Simulation summary

InBSb2 in P-4m2 / DFT-PBE / min. optical phonon freq. at Γ (imag. as negative): 52.36 cm^-1
MnFe2Pd3 in P4/mmm, +4.5% shear strain between [001] and [100] / DFT (LDA) / electronic density of states near the Fermi level (within about 0.2 eV): 0.734 states/eV per atom / spin polarisation near the Fermi level: -54.75 % / maximum site-projected spin moment: 3.465 μB / energy relative to the unstrained structure: 9.100 meV per atom / shear stress: 4.978 GPa
NaLiIr2O4 in P2/m / MACE-MPA-0 (machine-learned potential) (remark: without LO-TO splitting) / highest-frequency Γ mode without LO–TO splitting: 491 cm^-1
δ3-MoN, uniaxial [1-100] strain of -3% / DFT-r2SCAN / a-axis length: 5.635 Å / unit cell dimension c: 5.670 Å / mass per unit volume: 9.187 g/cc / strain averaged over the two transverse directions: 0.765 % [lab value: unstrained MoN (hexagonal, N superlattice, P63mc): a = 5.725, c = 5.608 Å; unstrained MoN (phase not stated): density 9180 kg/m³]
PbSe, sheet / DFT (LDA) / hole effective mass (harmonic mean over directions): 0.113 m₀
Y3GaN4 in R-3m, same cell size and shape as Y3ScN4 / AM05 / calculated VBM–CBM gap: 0.68 eV
MgB2I8 in P-3m1 / PBE0@PBE / calculated smallest valence-to-conduction band gap at the same k-point: 2.439 eV
Au2CuSn3 in C2/m, +1% biaxial strain in the (001) plane / DFT-PBE / V/N: 22.5 Å3/atom
Zn4HfSiO8 in I-4 / MACE-MPA-0 (machine-learned potential) / compression modulus: 103 GPa
Ga4TeSe3 in P3m1, at 1 GPa / PET-OMat-S+D3(BJ) (machine-learned potential) / V/N: 25.0 Å3/atom
VW2Ge3Si3 in I4mm / PET-OMat-S (machine-learned potential) / min. optical phonon freq. at Γ (imag. as negative): 93.04 cm^-1
InScN2 in I-42d / DFT-PBEsol / mass per unit volume: 5.252 g/cc / mean nearest-neighbour (NN) spacing: 2.110 Å / a-axis length: 4.901 Å / unit cell dimension c: 9.889 Å / minimum nearest-neighbour distance for In: 2.167 Å
Ru4Cu3Al3 in C2/m / DFT-r2SCAN / V/N: 12.9 Å3/atom
CSi3O8 in R3m / PBE0@PBE / calculated smallest valence-to-conduction band gap at the same k-point: 7.798 eV
niningerite (MgS) / DFT-PBE (remark: without LO-TO splitting) / highest-frequency Γ mode without LO–TO splitting: 227 cm^-1 [lab value: highest zone-centre phonon 240 cm⁻¹ (infrared spectroscopy)]
Ca4AsBiO in I4mm / DFT (LDA) / calculated VBM–CBM gap: 0.94 eV
MoSTe in R3m / PBE+D3(BJ) / a-axis length: 3.326 Å / unit cell dimension c: 19.12 Å / mass per unit volume: 6.950 g/cc / mean nearest-neighbour (NN) spacing: 2.516 Å
Na4Br3Cl in Pm-3m, -1% biaxial strain in the (001) plane / DFT-r2SCAN / hole effective mass (harmonic mean over directions): 1.070 m₀ / energy relative to the unstrained structure: 1.135 meV per atom / half-trace of the in-plane stress tensor (compression negative): -0.646 GPa
ZrTi3O8 in Cm, +2% biaxial strain in the (010) plane / DFT-PBEsol / V/N: 12.3 Å3/atom
Fe2Cu2InAl in P-6m2 / DFT-PBEsol / magnetization M: 0.76 μB per atom
Ba2MnFeO6 in P4/mmm / MACE-MPA-0 (machine-learned potential) / G_VRH: 74.25 GPa / modulus of elasticity (Hill average): 183.9 GPa / elastic stiffness coefficient c11: 197.4 GPa / elastic stiffness coefficient c12: 67.01 GPa / elastic stiffness coefficient c13: 82.49 GPa / elastic stiffness coefficient c33: 198.1 GPa
La2NiTi3O10 in I-4m2 / DFT-PBE / electronic density of states near the Fermi level (within about 0.4 eV): 0.155 states/eV per atom
YAlO3 in R32, +2% biaxial strain in the (0001) plane / DFT-r2SCAN / strain component in the direction normal to (0001): -2.009 %
TiMoSTe3 in P3m1 / PBE+D2 (remark: doubtful: it includes the strain energy of another functional's geometry) / E_form: -0.58 eV atom⁻¹
ScCu2GaO4 in P-3m1 / DFT-PBEsol / G_VRH: 50.14 GPa / modulus of elasticity (Hill average): 135.7 GPa / elastic stiffness coefficient c11: 215.6 GPa / elastic stiffness coefficient c12: 80.64 GPa / elastic stiffness coefficient c13: 109.0 GPa
w-BN / DFT-PBE / G_VRH: 383.4 GPa / modulus of elasticity (Hill average): 858.1 GPa / elastic stiffness coefficient c11: 927.1 GPa / elastic stiffness coefficient c12: 133.7 GPa / elastic stiffness coefficient c13: 57.26 GPa [lab value: BN (cubic, F-43m): shear modulus 409 GPa (isotropic average); BN (phase not stated): Young's modulus 83 GPa (ceramic, hot pressed, about 5% porosity)]
ZnSnN2 in R3m / PET-OMAD-S (machine-learned potential) (remark: without LO-TO splitting) / highest-frequency Γ mode without LO–TO splitting: 626 cm^-1
Cu15Al4 in P4/mmm / DFT-PBE / V/N: 12.8 Å3/atom
rutile-type FeF2, +2% equibiaxial strain in (001), other strain components zero / DFT-r2SCAN / maximum site-projected spin moment: 3.691 μB / energy relative to the unstrained structure: 5.396 meV per atom / half-trace of the in-plane stress tensor (compression negative): 4.226 GPa [lab value: unstrained FeF2 (rutile, P42/mnm): ordered moment 4.05 μB (powder, for Fe, neutron diffraction)]
Mg2CdZnO4 in P3m1, P3m1 atomic arrangement with 30% mixed pairs / MACE-MPA-0+D3(BJ) (machine-learned potential) / E_form: -2.08 eV atom⁻¹
SbI3Cl8 in P-1, uniaxial ε_[100] = +1%, ε_⊥ = 0 / PBE+D3(BJ) / calculated VBM–CBM gap: 0.91 eV
ScAlN2 in R-3m, +0.5% biaxial strain in the (10-10) plane / rev-vdW-DF2 / calculated VBM–CBM gap: 0.79 eV